Simulation summary

ilmenite CdTiO3 (space group R-3) by HSE06 -> theoretical band gap 4.66 eV [expt.: CdTiO3 (R-3): band gap 4.03 eV (film, 174.85 nm, UV-Vis transmission)]
YHfTaO6 (space group P-1) by HSE06 -> theoretical band gap 4.75 eV
NaLuO2 (space group R-3m) by HSE06 -> theoretical band gap 5.69 eV
AgF (space group P63/mmc) by HSE06 -> theoretical band gap 1.29 eV [expt.: AgF (Fm-3m): band gap 2.8 eV]
Ba2BiPaO6 (space group R-3) by HSE06 -> theoretical band gap 4.05 eV
K4Ca2Sb2Te (space group I4/mmm), start: HSE06 by GW (G0W0 from HSE06) -> theoretical band gap 2.81 eV
SrSeO3 (space group P21/m) by DD-r²SCANH with spin-orbit coupling -> theoretical band gap 6.54 eV
Pb2CoTaO6 (space group Imm2) by r²SCAN+U -> theoretical band gap 1.03 eV
La2MgO4 (space group I4/mmm) by r2SCAN -> theoretical band gap 3.26 eV
KFe5O6 (space group P1) by r²SCAN+U -> theoretical band gap 0.00 eV
CdVF4 (space group P2/c) by HSE06 -> theoretical band gap 1.63 eV
BaNi3As3 (space group Pm-3n) by r2SCAN -> theoretical band gap 0.00 eV
Tb2SeS3 (space group Cc) by r2SCAN (remark: 4f levels left out) -> theoretical band gap 0.82 eV
Zn2Al2TaN5 (space group Cc) by HSE06 -> theoretical band gap 4.14 eV
NaBe2(BO3)F2 (space group R32) by HSE06 -> theoretical band gap 7.94 eV
LaY3Be2O8 (space group P-1) by r2SCAN -> theoretical band gap 4.84 eV
NdCuW2O8 (space group P-1) by r2SCAN (remark: 4f levels left out) -> theoretical band gap 1.43 eV
NiPtCl6 (space group R-3) by r²SCAN+U -> theoretical band gap 1.35 eV
FeNbCl6 (space group P-1) by r²SCAN+U -> theoretical band gap 0.16 eV
KBaSb (space group P-62m) by HSE06 -> theoretical band gap 1.21 eV
CaLa2Os2Be2 (space group I4/mmm) by r²SCAN+rVV10 -> theoretical band gap 0.00 eV
BaTiN2 (space group I-42d) by r2SCAN -> theoretical band gap 2.15 eV
PbZrO4 (space group P-421m) by r2SCAN -> theoretical band gap 1.72 eV
Ra2AgO4 (space group I4/mmm) by PBEsol -> theoretical band gap 0.00 eV
Ba4Ta2O9 (space group P321) by HSE06 -> theoretical band gap 5.08 eV
TlOs(PO4)2 (space group P-3) by r2SCAN -> theoretical band gap 1.09 eV
Sr2PdH4 (space group R3m) by HSE06 -> theoretical band gap 1.89 eV
Rb2PdSb2 (space group Cmcm) by HSE06 -> theoretical band gap 1.30 eV
cubic perovskite CsCdCl3 by HSE06 -> theoretical band gap 3.18 eV [expt.: CsCdCl3 (P63/mmc): optical gap 4.75 eV (optical absorption)]
LiSrVO4 (space group Cc) by HSE06 -> theoretical band gap 5.62 eV
Al2CrSe2S2 (space group C2/m) by r²SCAN+rVV10 -> theoretical band gap 2.03 eV
Ca5Pt9Si4 (space group R-3m) by r2SCAN -> theoretical band gap 0.00 eV